Computed values

Calculations on tetragonal Cr1 Mn1 V4 in P4/mmm with SCAN+rVV10 yield an average volume per atom of 12.2 Å^3/atom.
Calculations on 2H-BaNiO3 in P63/mmc (+0.75% biaxial strain in the (10-10) plane) with r²SCAN yield an average volume per atom of 13.3 Å^3/atom. In the lab, unstrained BaNiO3 (P63/mmc) shows a volume of 13.20 Å³/atom (diffraction).
Calculations on rhombohedral ordered SrSe₀.₅Te₀.₅ in R3m with PET-MAD-S 1.6+D3(BJ) (machine-learned potential) yield an average volume per atom of 45.3 Å^3/atom.
Calculations on CaPd2AsP3 in Imm2 with r²SCAN yield an average volume per atom of 19.8 Å^3/atom.
Calculations on tetragonal As1 Ge1 Ru2 Y1 in I4mm with SG4 yield an average volume per atom of 17.2 Å^3/atom.
Calculations on TaNbWMo in I4/mmm with HSE12s yield an average volume per atom of 16.5 Å^3/atom.
Calculations on monoclinic ordered LaP₀.₂₅As₀.₂₅Sb₀.₅ in P2/m (+1% uniaxial strain along [001]) with HSE yield an average volume per atom of 31.7 Å^3/atom.
Calculations on tetragonal B1 Mg3 N3 in P4/mmm (at 5 GPa) with PET-OMAD-S (machine-learned potential) yield an average volume per atom of 10.3 Å^3/atom. In experiments on B1 Mg3 N3 (P63/mmc) at ambient pressure, the volume is 12.46 Å³/atom (diffraction).
Calculations on cubic Mn4 Rh1 Ta1 in F4̄3m with r2SCAN+rVV10 yield an average volume per atom of 12.1 Å^3/atom.
Calculations on Sc3As2 in R-3m with HSE yield an average volume per atom of 22.8 Å^3/atom. Experimentally, Sc3As2 (Pnma) has a volume of 20.49 Å³/atom (diffraction).
With PET-OMAD-S (machine-learned potential), we obtain for Hf2In2N in R-3m (at 8 GPa) an average volume per atom of 17.1 Å^3/atom.
Calculations on ZrRhAl2 in P4/mmm with LDA yield an average volume per atom of 15.8 Å^3/atom.
With HSEsol, we obtain for orthorhombic P1 Ru1 Sc2 in Amm2 an average volume per atom of 17.0 Å^3/atom.
Calculations on tetragonal Mo1 Nb3 W4 in P4/mmm with PET-OMat-S (machine-learned potential) yield an average volume per atom of 16.8 Å^3/atom.
With MS-B86bl, we obtain for tetragonal Ga1 Hf1 Zn1 Zr1 in I4̄m2 an average volume per atom of 18.1 Å^3/atom.
With r²SCAN, we obtain for fcc Ir in Fm3̄m (+1.6% biaxial strain in the (111) plane) an average volume per atom of 14.5 Å^3/atom. Measurements on unstrained Ir (Fm-3m) find a volume of 14.15 Å³/atom (diffraction).
Calculations on rhombohedral Al1 P1 Se1 Zn1 in R3m (+2.4% biaxial strain in the (0001) plane) with GGA-PBEsol yield an average volume per atom of 22.0 Å^3/atom.
With HSE, we obtain for orthorhombic Hf1 O4 Zn2 in Imma an average volume per atom of 11.8 Å^3/atom.
Calculations on tetragonal Ge1 Hf2 in I4/mcm (-1% uniaxial strain along [110]) with r2SCAN+SOC yield an average volume per atom of 19.1 Å^3/atom.
With HSE, we obtain for rhombohedral Co1 F6 Sn1 in R3̄ an average volume per atom of 14.6 Å^3/atom. Experimentally, it has a volume of 13.65 Å³/atom (diffraction).
With r²SCAN, we obtain for rhombohedral BaTiO₃ in R3m an average volume per atom of 13.0 Å^3/atom. In experiments on it, the volume is 12.84 Å³/atom (diffraction).
Calculations on tetragonal ordered RbLiTe₀.₂₅Se₀.₇₅ in I4mm with mBEEF yield an average volume per atom of 28.1 Å^3/atom.
With r²SCAN, we obtain for Y6Co4NiPd in I4/mmm (-1.2% uniaxial strain along [100]) an average volume per atom of 19.6 Å^3/atom.
With r²SCAN, we obtain for rhombohedral Ca1 P1 S1 Y1 in R3m an average volume per atom of 23.4 Å^3/atom.